DFT results

In the lab, TaS2 (Fmm2) shows a volume of 35.06 Å³/atom (diffraction). BEEF-vdW predicts that TaS2 (R-3m, rhombohedral) has a volume of 21.3 Å³/atom.
r2SCAN predicts that AuCu3-type PuAl3 has a volume of 19.0 Å³/atom.
Experimentally, unstrained SnS (Pnma) has a volume of 24.54 Å³/atom (diffraction). PBEsol gives SnS (P21/m, monoclinic) (+1.5% (010) biaxial strain) a volume of 23.5 Å³/atom.
r2SCAN+D3(BJ) gives ScSiSe3 (R-3, rhombohedral) (+4.5% (0001) biaxial strain) a volume of 25.7 Å³/atom.
LDA gives ZrIrCo4 (F-43m) (+1.5% uniaxial strain along [001]) a volume of 12.2 Å³/atom.
In experiments on SnO (P4/nmm), the volume is 17.48 Å³/atom (diffraction). r2SCAN+D3(BJ) predicts that tetragonal SnO has a volume of 17.2 Å³/atom.
r2SCAN gives BaSiP2O8 (C2/m) a volume of 12.5 Å³/atom.
PET-OMAD-S (machine-learned potential) predicts that Sr10N4SeS3 (P1) (-1% biaxial strain in the (010) plane) has a volume of 24.4 Å³/atom.
HISS gives HfTiNbSn (P4mm, tetragonal) (-0.8% (001) biaxial strain) a volume of 19.2 Å³/atom.
HSE06 predicts that Al3B2Sb5 (I-4m2, tetragonal) has a volume of 24.4 Å³/atom.
SevenNet-l3i5 (machine-learned potential) gives CoNi3 (I4/mmm) a volume of 10.8 Å³/atom.
PET-MAD-S 1.6 (machine-learned potential) predicts that NiAgPd2In2 (P3m1, trigonal) (+2% (11-20) biaxial strain) has a volume of 16.6 Å³/atom.
HISS+SOC predicts that Ba3Ag2Sb4 (C2/m, monoclinic) has a volume of 33.4 Å³/atom.
As measured, C9H5N (P-1) has a volume of 11.57 Å³/atom (173 K, diffraction). r2SCAN+D3(BJ) gives C9H5N (P-1, triclinic) a volume of 10.8 Å³/atom.
r2SCAN predicts that IrCo2RuSi4 (Pmmm, orthorhombic) has a volume of 11.8 Å³/atom.
PET-MAD-S 1.6 (machine-learned potential) gives Ca3Ag3BiP2 (P-6) a volume of 22.0 Å³/atom.
PBEsol gives Pb2S3 (P21/c, monoclinic) a volume of 24.9 Å³/atom.
PBEsol gives K2GeCl6 (I4/m, tetragonal) a volume of 25.5 Å³/atom.
r2SCAN gives CsLaSn2O6 (P4/mmm, tetragonal) a volume of 14.0 Å³/atom.
r2SCAN predicts that ScCr2AlO6 (R3, rhombohedral) (-0.8% strain applied along the [0001] axis) has a volume of 9.8 Å³/atom.
SevenNet-l3i5 (machine-learned potential) predicts that Sr3MnFeO7 (I4mm, tetragonal) has a volume of 12.9 Å³/atom.
PBEsol gives Ca2IrZnC (P4/mmm, tetragonal) (pressure: 10 GPa) a volume of 17.3 Å³/atom.
r2SCAN gives CaPt2GaPb (P4/nmm, tetragonal) a volume of 21.1 Å³/atom.
rSCAN gives ZrTa2Ti3Ge2Si (Amm2, orthorhombic) a volume of 16.6 Å³/atom.